Simulation summary

Formula & Symmetry & System & Method & Remark & Result & measured \\
\hline
Fr2LuAgBr6 & Fm-3m & neutral Fr interstitial, 30-atom cell & r²SCAN & - & calculated largest spacing between adjacent energy levels near the Fermi level 2.741 eV; calculated HOMO-LUMO energy gap ΔE$_{HL}$ 0.000 eV & - \\
scheelite-type lanthanum orthoarsenate & - & - & r²SCAN & - & calculated largest spacing between adjacent energy levels near the Fermi level 4.946 eV; calculated HOMO-LUMO energy gap ΔE$_{HL}$ 4.946 eV & - \\
MgPb2S3 & Immm & - & HSE & - & calculated largest spacing between adjacent energy levels near the Fermi level 1.164 eV; calculated HOMO-LUMO energy gap ΔE$_{HL}$ 1.164 eV & - \\
RbLiTeCl$_{6}$ & P312, #149 & neutral interstitial lithium ($\mathrm{Li_{i}}$), 27-atom host supercell & r²SCAN & - & calculated largest spacing between adjacent energy levels near the Fermi level 2.692 eV; calculated HOMO-LUMO energy gap ΔE$_{HL}$ 0.000 eV & - \\
Cd$_{3}$ZnSe$_{2}$Te$_{2}$ & Pm, #6 & - & GW (G0W0 from HSE06) & - & calculated largest spacing between adjacent energy levels near the Fermi level 1.525 eV; calculated HOMO-LUMO energy gap ΔE$_{HL}$ 1.525 eV & - \\
wolframite-type MgMoO4 & P2/c & Ag substituting for Mg, 1 in 4 & DD-r2SCANH & doubtful & calculated largest spacing between adjacent energy levels near the Fermi level 1.637 eV; calculated HOMO-LUMO energy gap ΔE$_{HL}$ 1.637 eV & undoped MgMoO4 (C2/m): band gap 4.97 eV (single crystal, optical absorption edge) \\
KAlSiO$_{4}$ & I-4, #82 & neutral interstitial silicon ($\mathrm{Si_{i}}$), 28-atom host supercell & HSE & - & calculated largest spacing between adjacent energy levels near the Fermi level 2.990 eV; calculated HOMO-LUMO energy gap ΔE$_{HL}$ 2.307 eV; total magnetization of the cell 2 μB; largest atomic spin magnetic moment 0.553 μB & - \\
Ta$_{2}$W$_{2}$O$_{11}$ (tantalum tungsten oxide) & R-3m, #166 & - & DD-r2SCANH & - & calculated largest spacing between adjacent energy levels near the Fermi level 5.415 eV; calculated HOMO-LUMO energy gap ΔE$_{HL}$ 5.415 eV & - \\
stibnite diantimony trisulfide & - & antimony-site palladium ($\mathrm{Pd_{Sb}}$) (3-fold site), 1/16 substitution & MS1 & doubtful: the moment doesn't fit the electron count, so bands are partly filled on this k-mesh & calculated largest spacing between adjacent energy levels near the Fermi level 0.968 eV; calculated HOMO-LUMO energy gap ΔE$_{HL}$ 0.000 eV & undoped Sb2S3 (Pnma): band gap 1.78 eV (direct) \\
Sr4SnO6 & R-3c & In substituting for Sn, 1 in 4 & r2SCAN+rVV10 & - & calculated largest spacing between adjacent energy levels near the Fermi level 3.603 eV; calculated HOMO-LUMO energy gap ΔE$_{HL}$ 0.000 eV & - \\
Zn$_{3}$Ta$_{2}$O$_{8}$ (zinc tantalum oxide) & C2/c, #15 & - & mBEEF & - & calculated largest spacing between adjacent energy levels near the Fermi level 4.308 eV; calculated HOMO-LUMO energy gap ΔE$_{HL}$ 4.308 eV & band gap 4.5 eV (powder, UV-Vis diffuse reflectance) \\
FrHO & Cmc21 & - & HSE & - & calculated largest spacing between adjacent energy levels near the Fermi level 4.621 eV; calculated HOMO-LUMO energy gap ΔE$_{HL}$ 4.621 eV & - \\
dimagnesium tricarbide & P2$_{1}$/c, #14 & - & HSE & - & calculated largest spacing between adjacent energy levels near the Fermi level 2.452 eV; calculated HOMO-LUMO energy gap ΔE$_{HL}$ 2.452 eV & - \\
cadmium indium selenide & I-42m, #121 & neutral antisite indium on the cadmium sublattice ($\mathrm{In_{Cd}}$), 28-atom host supercell & AM05 & - & calculated largest spacing between adjacent energy levels near the Fermi level 0.767 eV; calculated HOMO-LUMO energy gap ΔE$_{HL}$ 0.000 eV & undoped CdIn2Se4 (α, P-42m): band gap 1.55 eV (indirect, photoconductivity) \\
RaPdO$_{3}$ (radium palladium oxide) & P6$_{3}$mc, #186 & neutral radium vacancy defect ($\mathrm{Vac_{Ra}}$), 30-atom host supercell & GGA-PBEsol & - & calculated largest spacing between adjacent energy levels near the Fermi level 1.562 eV; calculated HOMO-LUMO energy gap ΔE$_{HL}$ 0.000 eV & - \\
Ca$_{2}$MnO$_{3}$ (calcium manganese oxide) & P-3m1, #164 & manganese-site indium ($\mathrm{In_{Mn}}$), 1/4 substitution & HSE & doubtful: the moment doesn't fit the electron count, so bands are partly filled on this k-mesh & calculated largest spacing between adjacent energy levels near the Fermi level 2.365 eV; calculated HOMO-LUMO energy gap ΔE$_{HL}$ 0.000 eV; total magnetization of the cell 14.25 μB; largest atomic spin magnetic moment 4.579 μB & - \\
InAl$_{3}$AsSb$_{3}$ & Pm, #6 & - & AM05 & - & calculated largest spacing between adjacent energy levels near the Fermi level 0.211 eV; calculated HOMO-LUMO energy gap ΔE$_{HL}$ 0.211 eV & - \\
Ba6HfO8 & Fm-3m & - & r²SCAN & - & calculated largest spacing between adjacent energy levels near the Fermi level 2.797 eV; calculated HOMO-LUMO energy gap ΔE$_{HL}$ 2.797 eV & - \\
In$_{2}$Ga$_{3}$Al$_{2}$N$_{7}$ (indium gallium aluminum nitride) & Cm, #8 & nitrogen-site selenium ($\mathrm{Se_{N}}$) (next to 3 Al and 1 Ga), 1/21 substitution & LDA & - & calculated largest spacing between adjacent energy levels near the Fermi level 1.155 eV; calculated HOMO-LUMO energy gap ΔE$_{HL}$ 0.000 eV & - \\
orthorhombic lanthanum yttriate & Pnma, #62 & lanthanum-site lutetium ($\mathrm{Lu_{La}}$), Lu doping level: 25% & HISS & - & calculated largest spacing between adjacent energy levels near the Fermi level 6.822 eV; calculated HOMO-LUMO energy gap ΔE$_{HL}$ 6.822 eV & - \\
Rb$_{4}$KH$_{5}$ (rubidium potassium hydride) & R-3m, #166 & - & DD-RSH-CAM & - & calculated largest spacing between adjacent energy levels near the Fermi level 5.737 eV; calculated HOMO-LUMO energy gap ΔE$_{HL}$ 5.737 eV & - \\
hafnium zirconate & I4$_{1}$md, #109 & neutral oxygen vacancy defect ($\mathrm{Vac_{O}}$) (site 5 of 5), 48-atom host supercell & DSH & - & calculated largest spacing between adjacent energy levels near the Fermi level 3.737 eV; calculated HOMO-LUMO energy gap ΔE$_{HL}$ 2.762 eV & - \\
beta-copper(II) orthovanadate & - & copper-site gallium ($\mathrm{Ga_{Cu}}$) (site 1 of 2), 1/6 substitution & HSE & not the ground state; doubtful & calculated largest spacing between adjacent energy levels near the Fermi level 2.136 eV & Cu3V2O8 (phase not stated): band gap 2.0 eV (n-type, approximate) \\
InAlSe$_{3}$ (indium aluminum selenide) & Cmc2$_{1}$, #36 & neutral antisite selenium on the aluminum sublattice ($\mathrm{Se_{Al}}$), 30-atom host supercell & evGW@r2SCAN & - & calculated largest spacing between adjacent energy levels near the Fermi level 1.126 eV; calculated HOMO-LUMO energy gap ΔE$_{HL}$ 1.126 eV & - \\
Y2ZnMnO6 & C2/m & Sb substituting for Mn, 1 in 4 & optB86b-vdW & doubtful & calculated largest spacing between adjacent energy levels near the Fermi level 1.536 eV & - \\
MgSnSb (magnesium tin antimonide) & P1, #1 & neutral tin vacancy defect ($\mathrm{Vac_{Sn}}$) (site 2 of 2), 24-atom host supercell & HSE & - & calculated largest spacing between adjacent energy levels near the Fermi level 0.266 eV; calculated HOMO-LUMO energy gap ΔE$_{HL}$ 0.266 eV & - \\
In4Se3S & - & Ga substituting for In (site 1 of 4) in a sheet, 6.25% Ga & HSEsol+SOC & - & calculated largest spacing between adjacent energy levels near the Fermi level 2.239 eV; calculated HOMO-LUMO energy gap ΔE$_{HL}$ 2.239 eV & - \\
ilmenite-type magnesium metagermanate & - & germanium-site ruthenium ($\mathrm{Ru_{Ge}}$), Ru doping level: 12.5% & HSE & - & calculated largest spacing between adjacent energy levels near the Fermi level 2.322 eV; calculated HOMO-LUMO energy gap ΔE$_{HL}$ 2.322 eV; total magnetization of the cell 2 μB; largest atomic spin magnetic moment 1.613 μB & undoped MgGeO3 (Pbca): optical gap 5.68 eV (polycrystal, 295 K, diffuse reflectance) \\
ScZn$_{2}$SbO$_{6}$ & R3, #146 & neutral interstitial oxygen ($\mathrm{O_{i}}$), 40-atom host supercell & HSE & - & calculated largest spacing between adjacent energy levels near the Fermi level 4.238 eV; calculated HOMO-LUMO energy gap ΔE$_{HL}$ 4.238 eV & - \\
K3Cu3As2 & R-3m & neutral Cu vacancy, 32-atom cell & GGA-PBEsol & - & calculated largest spacing between adjacent energy levels near the Fermi level 0.800 eV; calculated HOMO-LUMO energy gap ΔE$_{HL}$ 0.000 eV & - \\
CsBaIrH6 & F-43m & Sn substituting for Ir, 1 in 8 & TASK & - & calculated largest spacing between adjacent energy levels near the Fermi level 3.030 eV; calculated HOMO-LUMO energy gap ΔE$_{HL}$ 1.028 eV & - \\
Sc4N2Se3 & C2/m & Ge substituting for N, 1 in 6 & HISS & doubtful & calculated largest spacing between adjacent energy levels near the Fermi level 0.919 eV & - \\